Computed values

GW (G₀W₀@PBE) gives w-BN [P63mc] (+3% biaxial strain in the (0001) plane) a calculated VBM–CBM gap of 6.9 eV. Experimentally, unstrained BN (hexagonal, P63/mmc) has a band gap of 6.4 eV (approximate).
DFT (LDA) predicts that MgZn5Sb4 [P-42m] (at 3 GPa) has a calculated VBM–CBM gap of 0.0 eV.
DFT-PBE predicts that tetragonal Cu$_{2}$SrO$_{2}$ [I4$_{1}$/amd] (-2% biaxial strain in the (110) plane) has a calculated VBM–CBM gap of 1.7 eV. As measured, Cu2SrO2 (I41/amd) has a band gap of 3.2 eV (p-type).
r²SCAN+rVV10 gives orthorhombic Mo$_{2}$BiTlO$_{6}$ [Pmm2] (-3% biaxial strain in the (100) plane) a calculated VBM–CBM gap of 0.0 eV.
PBEsol0 predicts that trigonal ordered Si$_{0.5}$Ge$_{0.5}$ [P3m1] has a calculated VBM–CBM gap of 1.5 eV. In experiments on Si0.5Ge0.5 (alloy, amorphous), the optical gap is 1.45 eV (film, hydrogenated a-Si,Ge:H, about 50 at.% Ge, glow discharge, Tauc plot).
GW (G₀W₀@PBE) predicts that MgO [F-43m] has a calculated VBM–CBM gap of 5.6 eV. Experiment gives MgO (magnesia, Fm-3m) a band gap of 7.8 eV.
PBE+U gives monoclinic HfGe$_{3}$O$_{8}$ [Cm] a calculated VBM–CBM gap of 2.1 eV.
TPSS predicts that PbCdF4 [P4/mmm] has a calculated VBM–CBM gap of 3.2 eV.
DFT (LDA) predicts that trigonal ordered Sc$_{0.5}$Ga$_{0.5}$N [P3m1] (+5.4% shear strain between [11-20] and [0001]) has a calculated VBM–CBM gap of 2.3 eV.
revTPSS gives orthorhombic MnZnTe$_{2}$ [Pmmm] a calculated VBM–CBM gap of 0.0 eV. Experimentally, MnZnTe2 (alloy, F-43m) has an optical gap of 2.0 eV (UV-vis-NIR absorption edge).
DFT (LDA) gives matlockite-type BaFCl [P4/nmm] (+1% uniaxial strain along [110], other dimensions held) a calculated VBM–CBM gap of 5.2 eV.
DFT (LDA) gives trigonal ordered ZnS$_{0.5}$Te$_{0.5}$ [P3m1] (remark: doubtful: the gap is so narrow that the bands may be crossed or inverted) a calculated VBM–CBM gap of 0.1 eV. When ZnS0.5Te0.5 (alloy) is measured, the band gap is 2.36 eV.
HSE06@PBE gives tetragonal Sn$_{2}$Ba$_{3}$ [P4$_{3}$2$_{1}$2] (remark: doubtful: the k-points may have missed a band edge, or a crossing of bands) a calculated VBM–CBM gap of 0.9 eV.
PBE0@PBE predicts that K2NiF4-type SnBa$_{2}$O$_{4}$ (-2.4% biaxial strain in the (001) plane) has a calculated VBM–CBM gap of 5.0 eV.
TPSS predicts that orthorhombic TiHfPb$_{2}$O$_{6}$ [Pmm2] has a calculated VBM–CBM gap of 2.4 eV.
HSE06@PBE predicts that orthorhombic CsO [Immm] (+2% uniaxial strain along [001]) has a calculated VBM–CBM gap of 3.4 eV.